Calculated properties

Ni2AgSi (#225)
functional: PET-OMat-S (machine-learned potential)
enthalpy of formation: -0.07 eV/atom

ordered Ga0.5Al0.5P (#156), -2% biaxial strain in the (0001) plane
functional: DFT-PBEsol
strain perpendicular to the (0001) plane: 0.947 %

L12 YIn3, +1% biaxial strain in the (001) plane
functional: DFT (LDA)
min. optical phonon freq. at Γ (imag. as negative): 91.14 1/cm

NaCl-type scandium monosulphide, +1.6% uniaxial strain along [001]
functional: DFT (r2SCAN)
volume per atom: 17.9 Å³/atom
experimental value: unstrained ScS (Fm-3m): volume = 17.23 Å³/atom (diffraction)

zinc-blende ZnO, +2% uniaxial strain along [001]
functional: PBE+D3(BJ)
strain energy per atom: 1.009 meV atom⁻¹
uniaxial stress (tension positive): 1.318 GPa

NaNCS (#160)
functional: PBE0
calculated energy gap: 5.65 eV

rhombohedral tetraaluminium tricarbide
functional: DFT (LDA)
volume per atom: 11.1 Å³/atom
experimental value: volume = 11.42 Å³/atom (diffraction)

aluminium arsenide
functional: MS2
conduction-band effective mass: 0.32 m_e
experimental value: electron mass = 0.35 m_e (zincblende, 300 K)

ZnSiN2 (R3m), -1.5% biaxial strain in the (0001) plane
functional: HSE06@PBE
calculated energy gap: 2.27 eV

rock-salt SrTe (Fm-3m), +2.4% biaxial strain in the (110) plane
functional: DFT-PBEsol
volume per atom: 37.2 Å³/atom

ordered Zr0.25Ti0.75N (#221)
functional: PET-OMAD-S (machine-learned potential)
shear modulus (VRH average): 147.8 GPa
Young's modulus (Voigt–Reuss–Hill average): 370.7 GPa
highest Gamma-point phonon wavenumber of the calculated cell: 637.2 1/cm
mixing energy relative to TiN and ZrN in the Fm-3m structure: 65.96 meV atom⁻¹
VRH Poisson's ratio: 0.254
polycrystalline longitudinal elastic wave velocity v_l: 8.628 km s⁻¹

MoSb (#187)
functional: DFT-PBE
D(E) averaged from about 0.2 eV below to about 0.2 eV above E_F: 0.513 states/eV per atom
average band velocity magnitude at E_F: 4.933 10⁵ m/s

vanadium hemicarbide (#164)
functional: DFT-PBE
D(E) averaged from about 0.2 eV below to about 0.2 eV above E_F: 0.510 states/eV per atom

Li2CaPbO4 (#121), on the lattice of Li2CaGeO4
functional: DFT-PBEsol
avg. NN distance r_NN: 1.948 Å
avg. NN distance at the Pb site (4 neighbors): 2.051 Å

sphalerite (zinc monosulfide), +1.2% biaxial strain in the (001) plane
functional: DFT (r2SCAN)
calculated lowest direct band-gap energy E_dir: 2.607 eV
experimental value: unstrained ZnS (sphalerite, F-43m): band gap = 3.54 eV (298 K)

Ge5Si (#156), +2.25% biaxial strain in the (11-20) plane
functional: Tersoff (force field)
volume per atom: 22.9 Å³/atom